Computed values

r²SCAN run on CdZnPbO4 (cadmium zinc lead oxide) (Imma) (remark: doubtful: the gap is so narrow that the bands may be inverted) finished: mean electron mass = 0.18 electron masses
MGGAC run on Cd2Mg2STeSe2 (Amm2) finished: hole mass (harmonic mean over directions) = 0.503 m_e
r²SCAN run on Ru2GaAl (P4/mmm) finished: elastic Debye temperature = 486.2 K
WC run on zinc-blende aluminium nitride finished: calculated smallest direct gap = 4.053 eV [expt.: AlN (F-43m): smallest direct gap 5.93 eV (film, spectroscopic ellipsometry)]
rVV10 run on ZrTi2Se3H3I3 (Cm) finished: volume = 19.9 Å³ per atom
PBEsol run on Sr2CP2BrI (Cm) finished: static permittivity = 10.3
r²SCAN run on K2SnSeTe (P21/m) finished: density = 3.401 g/cm³, mean distance to the nearest neighbour = 2.942 Å, lattice constant a = 9.203 Å, lattice constant b = 4.480 Å, lattice constant c = 9.787 Å, β of the conventional cell = 102.4 °
HSE06 run on CoNiGa2 (P4/mmm) finished: net moment = 0.38 μB per atom
PBEsol run on intermetallic GdPdZn2Al (Imm2) finished: lowest optical phonon at the zone centre (negative if imaginary) = 87.69 cm⁻¹
PBEsol run on MgGa2SnN4 (magnesium gallium tin nitride) (Pmm2) finished: calculated smallest direct gap = 0.489 eV
r²SCAN run on fergusonite lutetium orthotantalate (C2/c), -0.5% strain applied along the [001] axis finished: volume = 11.8 Å³ per atom [expt.: unstrained LuTaO4 (P2/c): volume 11.92 Å³/atom (diffraction)]
optB88-vdW run on CsScCdF6 (P312) finished: volume = 19.3 Å³ per atom
PET-OMat-S (machine-learned potential) run on Ti3ZnC (P63/mmc) (remark: without LO-TO splitting) finished: top optical phonon = 779 cm⁻¹
PBEsol run on CaBiTe3 (calcium bismuth telluride) (C2/m) (remark: without LO-TO splitting) finished: top optical phonon = 166 cm⁻¹
HSE06 run on RbKNaP (rubidium potassium sodium phosphide) (F-43m) finished: calculated band gap = 1.54 eV
PET-OMat-S (machine-learned potential) run on intermetallic Ca2Ni3 (P-3m1) finished: elastic constant C44 = 10.54 GPa, Poisson's ratio (Hill average) = 0.259
LDA run on Ga3Al3P2Sb4 (P3m1), -0.75% strain applied along the [11-20] axis finished: volume = 25.3 Å³ per atom
mBEEF run on MoGe (molybdenum germanide) (Cmcm) finished: calculated band gap = 0.00 eV
HSE06 run on YScZn6 (P4/mmm) finished: volume = 17.2 Å³ per atom
PET-OMAD-S (machine-learned potential) run on La4Sc2O9 (P3m1) (remark: doubtful: it relaxed to a cell whose proportions differ from the given one's by over 8%) finished: lowest optical phonon at the zone centre (negative if imaginary) = 38.43 cm⁻¹
r²SCAN run on Nb3Ru2Mo4 (P-3m1) finished: resistivity from phonons at 300 K (in the basal plane) = 52.24 μΩ cm, resistivity from phonons at 300 K (along c) = 31.94 μΩ cm, electron-phonon coupling constant λ = 1.037, electrons' mean free path at 300 K = 2.378 nm
LDA run on NaLi2Se9 (Imm2) finished: density of states within about 0.4 eV of the Fermi level = 0.274 states/eV per atom
vdW-DF3-opt2 run on hafnium monosilicide (HfSi) (Fm-3m) (remark: doubtful: it includes the strain energy of another functional's geometry) finished: energy relative to the Pnma structure = 240.9 meV/atom
PBEsol run on Ba3Lu2O6 (I4/mmm) finished: volume = 17.6 Å³ per atom